- BaV2F12 in P1: r²SCAN+rVV10 mean atomic volume 14.0 Å^3/atom
- tetragonal MgRuCo₂C in P4/mmm, no. 123: PET-OMat-S (machine-learned potential) mean atomic volume 11.7 Å^3/atom
- SrY3Pd4 in Cm: DFT (r2SCAN) mean atomic volume 23.4 Å^3/atom
- hexagonal Sr₂ZnHg₂Al in P6̄m2, no. 187: DFT (r2SCAN) mean atomic volume 27.3 Å^3/atom
- orthorhombic Ba₄TeSeH₄ in Cmmm, no. 65: DFT-PBEsol mean atomic volume 24.7 Å^3/atom
- tetragonal MnFe₂Ni₃ in P4/nmm, no. 129: SevenNet-0 (machine-learned potential) mean atomic volume 11.4 Å^3/atom
- Na2AgTl3S6 in C2/m: hybrid DFT (HSE06) mean atomic volume 21.7 Å^3/atom
- tetragonal TmNi₂P₂ in I4/mmm, no. 139: DFT-PBEsol mean atomic volume 13.5 Å^3/atom
- cubic PbGa₂O₄ in Fd3̄m, no. 227: DFT-PBEsol mean atomic volume 12.7 Å^3/atom; vs expt.: PbGa2O4 (P1): volume = 15.07 Å³/atom (diffraction)
- monoclinic TaNbS₅ in C2, no. 5: DFT (r2SCAN) mean atomic volume 22.3 Å^3/atom
- hexagonal Co₄FeNi₃ in P6̄m2, no. 187: SevenNet-l3i5 (machine-learned potential) mean atomic volume 10.9 Å^3/atom
- TiPd8 in I4/mmm: DFT (r2SCAN) mean atomic volume 14.9 Å^3/atom